{"compound": "Pd3Ni", "space_group": "I4/mmm", "system": "(100) surface plane, 5.7 Å thick film", "method": "vdW-DF-cx", "work function [eV]": 4.95}
{"compound": "Ca2CuFeO3Se", "space_group": "P4/nmm", "system": "(100) surface plane, 5.7 Å thick film", "method": "DFT (r2SCAN)", "surface energy [J/m2]": 0.90}
{"compound": "ordered GaTe0.125Se0.375S0.5", "space_group": "Cm", "system": "As on the Se site (site 3 of 3), As doping level: 8.33%", "method": "HSE06+D3(BJ)", "theoretical widest gap near the Fermi level [eV]": 1.586, "theoretical gap between filled and empty levels [eV]": 0.000}
{"compound": "ScRh2Si2", "space_group": "I4/mmm", "system": "(100) surface plane, 7.9 Å thick film", "method": "PET-OMAD-S (machine-learned potential)", "surface energy [J/m2]": 2.14}
{"compound": "Bi3AsSe3", "space_group": "P21/m", "system": "(010) surface plane, 8.4 Å thick film", "method": "r2SCAN+D4", "remark": "doubtful: it includes the strain energy of another functional's geometry", "surface energy [J/m2]": 0.38}
{"compound": "Ti3SnO8", "space_group": "P2", "method": "PBEsol+U", "theoretical widest gap near the Fermi level [eV]": 2.573, "theoretical gap between filled and empty levels [eV]": 2.573}
{"compound": "KNbO3", "space_group": "Pm", "system": "La on the K site, 1 out of 6", "method": "r2SCAN+D3(BJ)-ATM", "theoretical widest gap near the Fermi level [eV]": 2.323, "theoretical gap between filled and empty levels [eV]": 0.000}
{"compound": "HfIrAl2", "space_group": "Cmcm", "system": "(010) surface plane, 14.3 Å thick film", "method": "rev-vdW-DF2", "density of states within about 0.2 eV of the Fermi level [states/eV per atom]": 0.357}
{"compound": "GdNbO4", "space_group": "I41/a", "system": "(101) surface, 4.7 Å film", "observed": "bulk GdNbO4 (monoclinic fergusonite, C2/c): band gap = 4.93 eV (powder, UV-vis diffuse reflectance)", "method": "HISS", "remark": "doubtful: the cells may differ in a second way, such as a distortion that only some of them made, so their differences needn't come from the stated change", "theoretical band gap [eV]": 5.60}
{"compound": "Al3NP2", "space_group": "Imm2", "system": "Ge on the N site, 1 out of 9", "method": "r2SCAN+D3(BJ)", "substitution energy [eV]": 4.29}
{"compound": "FeRuCo6Ni6", "space_group": "Amm2", "method": "DFT (PBEsol)", "magnetic moment [μB/atom]": 1.05}
{"compound": "ordered TiS0.5Te1.5", "space_group": "Pm", "system": "atomically thin sheet, 1L nanosheet", "method": "DFT-LDA", "work function [eV]": 5.21}
{"compound": "RhPt8", "space_group": "I4/mmm", "system": "Pd on the Pt site (next to 11 Pt and 1 Rh), 1 out of 24", "method": "DFT (r2SCAN)", "lattice constant a [Å]": 8.322, "lattice constant c [Å]": 3.925, "mean distance from the doped site to its 12 nearest neighbours [Å]": 2.775, "change in volume per atom [%]": -0.129}
{"compound": "MgTi2Ga2", "space_group": "P4/mbm", "system": "(100) surface plane, 10.4 Å thick film", "method": "DFT (r2SCAN)", "work function [eV]": 3.76}
{"compound": "EuGe2-type BaSi2", "method": "AM05", "density of states within about 0.4 eV of the Fermi level [states/eV per atom]": 0.333}
{"compound": "Li4SrAs2", "space_group": "R-3m", "system": "Si on the As site, 1 out of 14", "method": "PET-OMat-S+D3(BJ) (machine-learned potential)", "substitution energy [eV]": 2.46}